| Crystal | Space group | Case | Functional | Remark | Result | expt. |
|---|---|---|---|---|---|---|
| La4Ni3Sb8 | Fmm2 | Pb-for-Sb substitution (site 3 of 3), on 1 of 16 sublattice sites | hybrid DFT (HSE06) | - | D(E) averaged from about 0.4 eV below to about 0.4 eV above EF 0.386 states/eV per atom | - |
| YPdAuIn | F-43m | neutral Au-on-Pd antisite, 32-atom supercell | DFT (r2SCAN) | - | D(E) averaged from about 0.4 eV below to about 0.4 eV above EF 0.462 states/eV per atom | - |
| L10 NiPt | - | - | TPSS | - | D(E) averaged from about 0.4 eV below to about 0.4 eV above EF 1.370 states/eV per atom; spin polarisation in the vicinity of the Fermi level -35.93 %; largest local spin magnetic moment μ_spin 0.717 μ_B | Ni0.5Pt0.5 (alloy, Fm-3m): ordered moment = 0.28 μB (for Ni, magnetic diffuse neutron scattering) |
| Sc6Ga2O | Fm-3m | neutral O monovacancy, 36-atom supercell | hybrid DFT (HSE06) | - | D(E) averaged from about 0.4 eV below to about 0.4 eV above EF 0.828 states/eV per atom | - |
| MgScZr2C | P4/mmm | Mn-for-Mg substitution, on 1 of 8 sublattice sites | hybrid DFT (HSE06) | - | D(E) averaged from about 0.4 eV below to about 0.4 eV above EF 0.410 states/eV per atom; spin polarisation in the vicinity of the Fermi level -2.80 %; net spin magnetic moment per cell 3.799 μ_B; largest local spin magnetic moment μ_spin 4.679 μ_B | - |
| Ba5V5O14 | P-3m1 | F substituting for O (2-fold site), 1 in 14 | OFR2 | - | D(E) averaged from about 0.4 eV below to about 0.4 eV above EF 0.429 states/eV per atom; spin polarisation in the vicinity of the Fermi level 44.11 %; net spin magnetic moment per cell 6.367 μ_B; largest local spin magnetic moment μ_spin 1.941 μ_B | - |
| UCu4Al8 | I4/mmm | Mn-for-Cu substitution, on 1 of 8 sublattice sites | DFT (r2SCAN) | - | D(E) averaged from about 0.4 eV below to about 0.4 eV above EF 0.438 states/eV per atom; spin polarisation in the vicinity of the Fermi level 12.04 %; net spin magnetic moment per cell 8.375 μ_B; largest local spin magnetic moment μ_spin 2.737 μ_B | - |
| AuCuAl | Ama2 | neutral Cu monovacancy, 36-atom supercell | DFT (LDA) | - | D(E) averaged from about 0.4 eV below to about 0.4 eV above EF 0.266 states/eV per atom | - |
| ordered YAs0.75Sb0.25 | Cmmm | neutral Y monovacancy (next to 4 As and 2 Sb), 32-atom supercell | DFT-PBEsol | - | D(E) averaged from about 0.4 eV below to about 0.4 eV above EF 0.301 states/eV per atom | - |
| TiMoSe2Te2 | C2/m | - | vdW-DF2 | - | D(E) averaged from about 0.4 eV below to about 0.4 eV above EF 0.738 states/eV per atom | - |
| MnPt2Cu5 | Pbam | neutral Mn monovacancy, 32-atom supercell | DFT (r2SCAN) | - | D(E) averaged from about 0.4 eV below to about 0.4 eV above EF 0.339 states/eV per atom; spin polarisation in the vicinity of the Fermi level 0.18 %; net spin magnetic moment per cell 4.787 μ_B; largest local spin magnetic moment μ_spin 4.106 μ_B | - |
| Mg7InSn2 | I4/mmm | - | MS0 | - | D(E) averaged from about 0.4 eV below to about 0.4 eV above EF 0.256 states/eV per atom | - |
| ZrTiMo2C4 | P-1 | - | DFT (r2SCAN) | - | D(E) averaged from about 0.4 eV below to about 0.4 eV above EF 0.325 states/eV per atom | - |
| La2MnIr3 | R-3m | Pt substituting for Ir, 1 in 12 | r2SCAN+rVV10 | - | D(E) averaged from about 0.4 eV below to about 0.4 eV above EF 0.642 states/eV per atom; spin polarisation in the vicinity of the Fermi level -5.92 %; net spin magnetic moment per cell 14.01 μ_B; largest local spin magnetic moment μ_spin 3.709 μ_B | - |
| Sn8Ge7Si | P1 | P substituting for Ge (site 6 of 7), 1 in 14 | DFT-PBEsol | - | D(E) averaged from about 0.4 eV below to about 0.4 eV above EF 0.177 states/eV per atom | - |
| Ba2InTe4 | P21/m | - | DFT-PBEsol | - | D(E) averaged from about 0.4 eV below to about 0.4 eV above EF 0.083 states/eV per atom; arithmetic mean of the Voigt and Reuss shear moduli 13.90 GPa; Young's modulus E in the Hill approximation 35.76 GPa; polycrystalline Poisson's ratio ν (Hill average) 0.286; longitudinal acoustic velocity (polycrystalline average) 2.819 km/s; transverse sound velocity vt of the polycrystalline aggregate 1.543 km/s | - |
| HfTaRu2 | Fm-3m | - | hybrid DFT (HSE06) | - | D(E) averaged from about 0.4 eV below to about 0.4 eV above EF 0.683 states/eV per atom | - |
| Rh2CuSi | Fm-3m | Ru-for-Rh substitution, on 1 of 16 sublattice sites | hybrid DFT (HSE06) | - | D(E) averaged from about 0.4 eV below to about 0.4 eV above EF 0.292 states/eV per atom | - |
| MAX-phase Ti2GaC | - | In-for-Ti substitution, on 1 of 16 sublattice sites | HSEsol | - | D(E) averaged from about 0.4 eV below to about 0.4 eV above EF 0.258 states/eV per atom | - |
| Au4GeSb3 | Pm-3m | In-for-Au substitution (next to 6 Sb), on 1 of 16 sublattice sites | HISS | - | D(E) averaged from about 0.4 eV below to about 0.4 eV above EF 0.342 states/eV per atom | - |
| MgTiCu4 | P4/mmm | neutral Cu monovacancy (14-fold site), 24-atom supercell | MS1 | - | D(E) averaged from about 0.4 eV below to about 0.4 eV above EF 0.489 states/eV per atom; spin polarisation in the vicinity of the Fermi level 12.66 %; largest local spin magnetic moment μ_spin 0.579 μ_B | - |
| Zr3MoSi2 | Pmc21 | - | r2SCAN+SOC | - | D(E) averaged from about 0.4 eV below to about 0.4 eV above EF 0.659 states/eV per atom | - |
| Ir3Rh2 | I4/mmm | - | hybrid DFT (HSE06) | - | D(E) averaged from about 0.4 eV below to about 0.4 eV above EF 0.844 states/eV per atom | - |
| Pt5AgSi | P4/mmm | - | DFT (LDA) | - | D(E) averaged from about 0.4 eV below to about 0.4 eV above EF 0.734 states/eV per atom | - |
| TaWS2Se2 | R3m | - | DFT (r2SCAN) | doubtful: the average over energy may be far from the value at the Fermi level itself, and can even change the other way | D(E) averaged from about 0.4 eV below to about 0.4 eV above EF 0.348 states/eV per atom | - |
| ordered Sn0.5Ge0.25Si0.25 | P-3m1 | - | HSE12s | - | D(E) averaged from about 0.4 eV below to about 0.4 eV above EF 0.172 states/eV per atom | - |
| Ru6RhAl7 | P4/mmm | Mn-for-Ru substitution (site 3 of 3), x_Mn = 16.7% | BEEF-vdW | - | D(E) averaged from about 0.4 eV below to about 0.4 eV above EF 0.669 states/eV per atom; spin polarisation in the vicinity of the Fermi level -10.51 %; net spin magnetic moment per cell 2.188 μ_B; largest local spin magnetic moment μ_spin 2.252 μ_B | - |
| PtPd3 | P-6m2 | - | hybrid DFT (HSE06) | - | D(E) averaged from about 0.4 eV below to about 0.4 eV above EF 1.277 states/eV per atom | - |
| anti-CdI2-type Ti2O | P-3m1 | - | GFN1-xTB (tight binding) | - | D(E) averaged from about 0.4 eV below to about 0.4 eV above EF 2.713 states/eV per atom | - |
| Hf3ZrO | Pm-3m | S substituting for O, 1 in 8 | OFR2 | - | D(E) averaged from about 0.4 eV below to about 0.4 eV above EF 0.736 states/eV per atom | - |
| TaTi2Si3 | P2/m | - | r2SCAN+SOC | - | D(E) averaged from about 0.4 eV below to about 0.4 eV above EF 0.529 states/eV per atom | - |
| Zr4PtAg | P4/mmm | neutral Pt-on-Ag antisite, 24-atom supercell | BEEF-vdW | - | D(E) averaged from about 0.4 eV below to about 0.4 eV above EF 0.688 states/eV per atom | - |